When Sb2Se3 (orthorhombic, Pbnm setting, Pnma) is measured, the ionisation energy is 5.13 eV ((100) face, XPS valence band edge and secondary electron cut-off). Within HSE06@PBE, a sheet of Sb2Se3 (antimony(III) selenide) [Pnma, #62] (2 ML) is found to have a valence band maximum below the vacuum level of 5.24 eV. Within PBE+D3(BJ), a sheet of HfS5SeZr [Pm, #6] (2 ML) (remark: doubtful) is found to have a valence band maximum below the vacuum level of 5.59 eV.